Computed values

Compound	Space group	System	experimental value	Functional	Remark	net magnetic moment μ [μB/atom]
AlMnLa2S6	P4/mmm	-	-	PBE	doubtful	0.38
Fe3Si	Pm-3n	on the lattice of V3Si	unstrained Fe3Si (D0_3, Fm-3m): saturation moment per atom 1.27 μB (6.5 K, bulk, prepared at 800 C)	PW91	-	1.76
antiperovskite ZnMn3C	-	-	saturation moment per atom 0.948 μB (perovskite, printed per Mn atom)	PW91	-	1.36
NbTiPb2O6	P4/mmm	-	-	vdW-DF-C09	-	0.00
Hg9Co2K	P6/mmm	-	-	PBEsol	-	0.21
Cu3Au-type Ni3Pt	-	-	saturation moment per atom 0.415 μB (Cu3Au type, 0 K, ordered state)	vdW-DF-cx	-	0.58
Ni2Pt2Co2CuMn	P4/mmm	-	-	r2SCAN	-	1.16
NiCo4V3Si4	Pm	-	-	WC	-	0.15
MnK6Cl8	Fm-3m	-	-	r2SCAN	-	0.33
CoCu3	Cmmm	+3% uniaxial strain along [100]	-	PBE	-	0.33
Re2Sn2SeTe7	P3m1	-	-	rVV10	doubtful	0.05
PbMnBiO5	C2/m	-	-	r2SCAN	-	0.25
hexagonal perovskite NiRbCl3	-	-	-	WC	-	0.40
Ru2BaSb2S	P4/mmm	-	-	r2SCAN	-	0.33
ScYCe2O6	P3m1	at 8 GPa	-	PBEsol	-	0.20
Ag2NiPd	Pmmm	-0.8% biaxial strain in the (010) plane	-	PBE	-	0.12
H2NiO2	P-3m1	started as P-3m1	-	rev-vdW-DF2	-	0.40
CrMn4B3O10	Cm	-	-	r2SCAN	-	0.17
PtTiSe2Te2	P-3m1	at 4 GPa	-	r2SCAN+rVV10	-	0.06
Mn3MgLi2O8	R-3m	-2.4% uniaxial strain along [0001]	Mn3MgLi2O8 (P4332): net moment 0.643 μB/atom (roughly, at 1.8 K, by magnetisation measurements, on a polycrystal)	r2SCAN	-	0.64
La2CoHfO6	P4/mmm	-	-	AM05	-	0.04
Co6Cu	R-3m	-1% biaxial strain in the (0001) plane	-	PBEsol	-	1.35
ZrVSe4	-	nanosheet	-	LDA	-	0.17
Fe5Li3Na2O10	P-1	-	-	PBE+U	-	0.25